Task: estimate the DFT (PBE) result for high-temperature clinopyroxene LiCrSi2O6.
Answer: highest magnetic moment on any atom 2.33 μ_B, magnetization 0.00 T and FM stabilisation energy against the most favourable competing order -7 meV per magnetic atom
In the lab, LiCrSi2O6 (monoclinic pyroxene, low-temperature, P21/c) shows an ordered moment of 2.06 μB (powder, for Cr, neutron diffraction).

Task: estimate the RPBE result for CsNi3Sn5 [P6/mmm] (compare: unasked).
Answer: RPBE equilibrium volume 28.50 Å³ per atom and RPBE formation energy -0.200 eV atom⁻¹

Task: estimate the DD-RSH-CAM result for Li2BeH4 [P21/c].
Answer: computed minimum direct energy gap less the fundamental gap with the dielectric-dependent range-separated hybrid DD-RSH-CAM 0.00 eV

Task: estimate the DFT (r2SCAN) result for LuY2P3 [P-3m1].
Answer: density 5.53 g/cm^3, formation energy ΔEcp relative to the most competing phases 3 meV atom⁻¹, cohesive energy of the solid 5.63 eV atom⁻¹ and DOS at the Fermi level 0.08 per eV per atom

Q: What does hybrid DFT (HSE06) give for Mg2ZnN2 [P3m1]?
A: The computed smallest direct band-gap energy Eg,dir is 1.85 eV and the density is 4.16 g/cm^3.

Task: estimate the DFT (PBE) result for GdBS3 [Pna21].
Answer: density 4.44 g/cm^3, formation energy ΔEcp relative to the most competing phases 28 meV atom⁻¹ and cohesive energy of the solid 5.06 eV atom⁻¹

Q: What does DFT (r2SCAN) give for Pd2AlSi2 [I4/mmm]?
A: The formation energy from the elements is -0.2 eV atom⁻¹.

Q: What does r²SCAN+rVV10 give for CaZn2Bi2 [P-3m1]?
A: The net magnetic moment μ is 0.0 μ_B/atom.

Q: What does DFT (r2SCAN) give for Cs2HgRhF6 [Fm-3m]?
A: The formation energy from the elements is -2.2 eV atom⁻¹.

Task: estimate the DFT (PBE) result for MnNi8Sb [I41/a].
Answer: formation energy from the elements -0.1 eV atom⁻¹

Q: What does DFT (r2SCAN) give for TiMoSn4 [I4/mcm]?
A: The density is 7.90 g/cm^3, the cohesive energy of the solid is 3.99 eV atom⁻¹ and the DOS at the Fermi level is 0.318 per eV per atom.

Q: What does DFT (r2SCAN) give for Hf5C4 [P-3m1] (no spin)?
A: The formation energy from the elements is -1.0 eV atom⁻¹.

Task: estimate the hybrid DFT (HSE06) result for KMn4AsTe3 [Amm2].
Answer: computed smallest direct band-gap energy Eg,dir 2.05 eV

Task: estimate the DFT (r2SCAN) result for LaPtB [P213].
Answer: formation energy from the elements -0.8 eV atom⁻¹

Task: estimate the DFT (r2SCAN) result for Ti2ReNi [Fm-3m].
Answer: highest magnetic moment on any atom 0.48 μ_B, magnetization 0.00 T, absolute spin polarisation at the Fermi level 0.0 % and FM stabilisation energy against the most favourable competing order -10.3 meV per magnetic atom

Q: What does r²SCAN+U give for PaVF6 [Fm-3m]?
A: The net magnetic moment μ is 0.5 μ_B/atom.

Q: What does DFT (r2SCAN) give for SrCaCo4As4 [P4/mmm]?
A: The net magnetic moment μ is 0.3 μ_B/atom.

Task: estimate the r²SCAN+rVV10 result for KNp2Se6 [Immm].
Answer: volume per atom 28 Å³ per atom
Experimentally, KNp2Se6 (Immm) has a volume of 26.72 Å³/atom (296 K, diffraction).

Task: estimate the r²SCAN+U result for CaCu2MnO6 [C2/m].
Answer: density 4.46 g/cm^3 and formation energy ΔEcp relative to the most competing phases 50 meV atom⁻¹

Task: estimate the r²SCAN+rVV10 result for ZnCo2S4 [Pmn21].
Answer: net magnetic moment μ 0.0 μ_B/atom

Task: estimate the DFT (r2SCAN) result for Gd3InC [Pm-3m].
Answer: formation energy from the elements -0.6 eV atom⁻¹

Task: estimate the DFT (r2SCAN) result for Na2CoO3 [C2/m].
Answer: highest magnetic moment on any atom 0.79 μ_B, magnetization 0.00 T and FM stabilisation energy against the most favourable competing order -1 meV per magnetic atom

Q: What does DD-r²SCANH with spin-orbit coupling give for vacancy-ordered double perovskite Rb2HfCl6?
A: The Eg^dir − Eg (DD-r2SCANH) is 0.00 eV.

Task: estimate the DFT (r2SCAN) result for AcPaO4 [Fd-3m].
Answer: formation energy from the elements -3.9 eV atom⁻¹

Task: estimate the a learned potential, which relaxed it where DFT didn't result for SrCdSb [C2/m].
Answer: volume from machine-learning force field relaxation without DFT refinement 28.99 Å³ per atom, formation energy E_f from a purely MLIP-based relaxation -0.756 eV atom⁻¹ and energy above the hull after geometry optimization with a machine-learning force field alone 62 meV atom⁻¹

Q: What does DFT (r2SCAN) give for KCaPd2H6 [Fm-3m]?
A: The volume per atom is 10 Å³ per atom.

Task: estimate the r²SCAN+U result for cubic perovskite SrCoO3 [Pm-3m].
Answer: density 5.77 g/cm^3, formation energy ΔEcp relative to the most competing phases 82 meV atom⁻¹ and DOS at the Fermi level 0.22 per eV per atom
As measured, it has a density of 5.605 g/cm³ (perovskite, from unit-cell volume).

Q: What does DD-r²SCANH with spin-orbit coupling give for RbTlO2 [R-3m]?
A: The Eg^dir − Eg (DD-r2SCANH) is 0.11 eV.

Q: What does DFT (r2SCAN) give for HfRhAu [P4/nmm]?
A: The bulk modulus is 176 GPa.

Q: What does hybrid DFT (HSE06) give for LiBePO4 [I-4]?
A: The computed smallest direct band-gap energy Eg,dir is 9.11 eV, the density is 2.65 g/cm^3 and the formation energy ΔEcp relative to the most competing phases is 23 meV atom⁻¹.

Task: estimate the DFT (r2SCAN) result for HfPt5P [P4/mmm].
Answer: formation energy from the elements -0.9 eV atom⁻¹

Q: What does DFT (r2SCAN) give for Ca2Ag2Pb [Immm]?
A: The bulk modulus is 47 GPa.